Calculated properties

With DFT (PBEsol), we obtain for Hf2GeSiO8 (space group C2/m) a lowest optical phonon at the zone centre (negative if imaginary) of 60.06 cm⁻¹, a mean electronic relative permittivity of 4.592 and a long-wavelength refractive index (mean over directions) of 2.143. Calculations on Pt5Ag3 (space group Cmmm) with r2SCAN meta-GGA yield a volume of 15.9 Å³ per atom. Calculations on tetragonal Ti₂ZnGe (space group P4/mmm) with PET-MAD-S 1.6 (machine-learned potential) yield a bulk modulus of 123 GPa. With TM, we obtain for orthorhombic tridymite (silica) (space group C222₁) (+1% (001) biaxial strain, out-of-plane dimension fixed) a calculated smallest direct gap of 5.496 eV. Experimentally, unstrained SiO2 (P42/mnm) has an optical gap of 8.75 eV (single crystal, 290 K, optical absorption threshold). With DFT (PBEsol), we obtain for monoclinic BaCdSn₂Se₄ (space group C2/m) (lattice fixed to that of PbCdSn₂Se₄) a calculated band gap of 0.59 eV. With TASK, we obtain for Zn2InGa3O8 (space group R-3m) a calculated band gap of 3.75 eV. Calculations on V3PtB4 (space group Pmmm) with vdW-DF-cx yield a density of states within about 0.2 eV of the Fermi level of 0.822 states/eV per atom. Calculations on rhombohedral YGaSe₃ (space group R3m) with r2SCAN+D3(BJ) yield a mean electron effective mass of 0.16 electron masses. With DFT (PBEsol), we obtain for tetragonal AgCuHgSnTe₄ (space group I4̄) (external pressure of 2 GPa) (remark: without LO-TO splitting) a highest zone-center phonon frequency of 192 cm⁻¹. With DFT-LDA, we obtain for trigonal InGa₂AlSb₄ (space group P3m1) (remark: doubtful: it includes the strain energy of another functional's geometry) a formation energy of -0.11 eV per atom. With HISS, we obtain for trigonal Cd₂MnI₆ (space group P3̄1m) a largest spin moment on one atom of 4.742 μB. Calculations on tetragonal Zr₄NiSn (space group I422) with DFT (PBEsol) yield a bulk modulus of 121 GPa. With r2SCAN+D3(BJ)-ATM, we obtain for tetragonal Li₂LaGaO₄ (space group I4̄2m) (remark: without LO-TO splitting) a highest zone-center phonon frequency of 632 cm⁻¹. Calculations on tetragonal Fe₂Rh₆AlGa₃ (space group I4mm) with r2SCAN meta-GGA yield a net magnetic moment of 0.73 μB per atom. Calculations on MgLuNO (space group P4/mmm) with PET-OMAD-S (machine-learned potential) yield an elastic constant C44 of 166.0 GPa, a Poisson's ratio (Hill average) of 0.187, a longitudinal speed of sound in a polycrystal of 6.845 km/s, a transverse speed of sound in a polycrystal of 4.246 km/s and an elastic Debye temperature of 616.1 K. With DFT (PBEsol), we obtain for cubic Sc₂PdAg (space group Fm3̄m) a density of states within about 0.2 eV of the Fermi level of 0.798 states/eV per atom, a mean Fermi velocity of 4.762 10⁵ m/s, a shear modulus (Hill average) of 35.37 GPa, a Young's modulus (Hill average) of 95.69 GPa, an elastic constant C11 of 144.4 GPa and an elastic constant C12 of 90.23 GPa. With r2SCAN meta-GGA, we obtain for tetragonal Pd₆CuNiZn₄ (space group I4/mmm) (remark: doubtful: a missing or small moment may come from starting with too little spin, or none) a volume of 13.6 Å³ per atom. With vdW-DF, we obtain for orthorhombic Si₂GeSn (space group Fmm2) (external pressure of 3 GPa) (remark: doubtful: the gap is so narrow that the bands may be crossed or inverted) a calculated band gap of 0.03 eV. With BLYP+D3(BJ), we obtain for CaBi2O6 (space group P-31m) (-1% biaxial strain in the (0001) plane) a lowest optical phonon at the zone centre (negative if imaginary) of 47.18 cm⁻¹. Calculations on rhombohedral CdAl₄As₄S (space group R3m) (+1% (101̄0) biaxial strain, out-of-plane dimension fixed) with DFT (PBEsol) yield an energy relative to the unstrained cell of 2.371 meV/atom and a mean in-plane stress, positive in tension of 1.610 GPa. With HSE06 hybrid DFT, we obtain for monoclinic Rb₂TlGaSe₆ (space group Cm) a formation energy of -0.51 eV per atom. Calculations on monoclinic CdZn₂Te₃ (space group Cm) with DSH yield a calculated band gap of 2.37 eV. With PET-MAD-S 1.6 (machine-learned potential), we obtain for orthorhombic GaAlAs₂ (space group Pmm2) a volume of 22.9 Å³ per atom. Calculations on orthorhombic Ca₂Y₂AgAuSe₂Te₄ (space group Amm2) with r2SCAN meta-GGA yield a formation energy of -1.42 eV per atom. With HSE06 hybrid DFT, we obtain for tetragonal CaGa₃Al (space group I4mm) (external pressure of 2 GPa) a density of states within about 0.2 eV of the Fermi level of 0.156 states/eV per atom. Calculations on rhombohedral NaFePb₂O₆ (space group R3) with DFT (PBEsol) (remark: doubtful) yield a volume of 12.5 Å³ per atom. Calculations on hexagonal Ti₆CSb₂ (space group P6̄2m) with SevenNet-l3i5 (machine-learned potential) yield a lowest optical phonon at the zone centre (negative if imaginary) of 90.26 cm⁻¹. With DFT (PBEsol), we obtain for tetragonal SrMg₂P₂ (space group I4/mmm) a lowest optical phonon at the zone centre (negative if imaginary) of 56.47 cm⁻¹. Calculations on Sr2AlVO6 (space group Fm-3m) with HSE06 hybrid DFT yield a density of 5.330 g/cm³, a mean distance to the nearest neighbour of 2.038 Å, a lattice constant a of 7.578 Å and a mean distance from the V site to its 6 nearest neighbours of 1.871 Å. With WC, we obtain for CoSn2 (space group Fm-3m) (-1% biaxial strain in the (001) plane) a density of states within about 0.2 eV of the Fermi level of 0.564 states/eV per atom, a mean Fermi velocity of 5.708 10⁵ m/s, an energy relative to the unstrained cell of 2.273 meV/atom and a mean in-plane stress, positive in tension of -1.973 GPa. With DFT (PBEsol), we obtain for monoclinic Ti₂MoC (space group C2/m) (lattice fixed to that of Ti₂NbC) (remark: without LO-TO splitting) a highest zone-center phonon frequency of 634 cm⁻¹. With PBEsol+D3(BJ), we obtain for monoclinic In₃GaTe₂S₂ (space group Cm) (remark: doubtful: it includes the strain energy of another functional's geometry) a formation energy of -0.37 eV per atom.